First-principles data

| compound | symmetry | lab value | method | remark | formation energy [eV per atom] |
|---|---|---|---|---|---|
| CaYPt2Ga | Imm2, orthorhombic | - | MACE-MPA-0 (machine-learned potential) | - | -1.0 |
| Sn6Te5Se | C2/m, monoclinic | - | DFT-r2SCAN | - | -0.3 |
| RaSrCaFeSe6 | F-43m, cubic | - | r2SCAN+rVV10 | - | -1.2 |
| Hf5Ga6 | Cmmm | - | PET-MAD-S 1.6 (machine-learned potential) | - | -0.5 |
| Ta2TiSiC4 | P3m1, trigonal | - | DFT-r2SCAN | - | -0.2 |
| strontium orthoplumbate | I4/mmm, tetragonal | Sr2PbO4 (Pbam): formation enthalpy = -1565 kJ/mol (powder, 298.15 K, isoperibol solution calorimetry in 6M HCl) | MACE-MPA-0+D3(BJ) (machine-learned potential) | - | -2.2 |
| Fe3In2B2 | Cmmm, orthorhombic | - | MACE-MPA-0 (machine-learned potential) | - | 0.0 |
| InAl3BAs5 | R3m, rhombohedral | - | DFT-r2SCAN | - | -0.3 |
| Ni2V2Se3S3 | Pm | - | DFT-PBEsol | - | -0.6 |
| Sr2CdGeN | P21/m, monoclinic | - | PET-OMat-S (machine-learned potential) | - | -0.5 |
| Co2MnAl4 | I4mm | - | DFT-r2SCAN | not the ground state; doubtful | -0.1 |
| Cu4Sn2SeSTe4 | Cm, monoclinic | - | DFT-HSE06 | - | -0.3 |